Calculated properties

Formula, Space group, Case, Theory, Remark, Result, observed
rhombohedral Bi₂Te₂Se, #166, "2D slab, thickness of 2 layers", PBE0@PBE, -, calculated band gap 1.21 eV, "bulk Bi2Te2Se (R-3m): band gap 0.29 eV (maximum of Bi2Te3-Bi2Se3 solid solutions, near this composition)"
orthorhombic Pd₂GeSi, #51, -, PET-OMat-S (machine-learned potential), -, volume 15.3 Å³ per atom, -
rhombohedral sodium acid fluoride, #166, "Ca_Na defect, 1 of 8 replaced", PBEsol, -, substitution energy 0.34 eV, -
Bi3SbSe2Te4, Cm, "neutral Se vacancy (site 1 of 2), 30-atom cell, from the pure elements", r²SCAN+D4, doubtful: it includes the strain energy of another functional's geometry, defect formation energy 1.77 eV, -
monoclinic NbTiHfN₃, #5, -, r2SCAN, -, density of states within about 0.4 eV of the Fermi level 0.357 states/eV per atom, -
trigonal tantalum disilicide, #151, "Hf_Ta defect, 1 of 9 replaced", SCAN, doubtful: it includes the strain energy of another functional's geometry, substitution energy -0.20 eV, -
monoclinic Ge₂STe, #6, "(001) biaxial strain ε∥ = -1%, ordered-cell indexing", PBEsol, -, lattice constant a 4.133 Å; lattice constant b 3.924 Å; lattice constant c 5.808 Å, -
monoclinic H₄CdZnO₄, #10, "V_O× defect (3-fold site), 30-atom supercell, elemental reference states", LDA, doubtful: it includes the strain energy of another functional's geometry, defect formation energy 3.42 eV, -
rhombohedral VZrC₂ (101̄0), #166, film 4.5 angstroms in thickness, r2SCAN, -, density of states within about 0.2 eV of the Fermi level 0.682 states/eV per atom, -
orthorhombic PtSi, Pnma, "(010) surface, 7.2 Å film", LDA, -, density of states within about 0.4 eV of the Fermi level 0.395 states/eV per atom, -
monoclinic ZrO2, P21/c, -, rigid-ion Morse (force field), -, volume 11.8 Å³ per atom, volume 11.70 Å³/atom (diffraction)
tetragonal SnZrSr₂O₆, #87, -, MACE-MPA-0 (machine-learned potential), -, volume 14.0 Å³ per atom, -
monoclinic GaAlIn₂P₄, #8, -, PBE, -, density 3.981 g/cm³; mean distance to the nearest neighbour 2.432 Å; lattice constant a 13.41 Å; lattice constant b 4.044 Å; lattice constant c 7.029 Å; β of the conventional cell 99.90 °, -
rhombohedral AlInO₃ (112̄0), #161, film 10.4 angstroms in thickness, r2SCAN, -, surface energy 1.52 J/m², -
monoclinic Ga₃InN₂As₂, #6, -, PET-OMat-S (machine-learned potential), -, volume 18.2 Å³ per atom, -
tetragonal Cd₃STe₂ (100), #119, film 6.8 angstroms in thickness, PBE, -, surface energy 0.24 J/m², -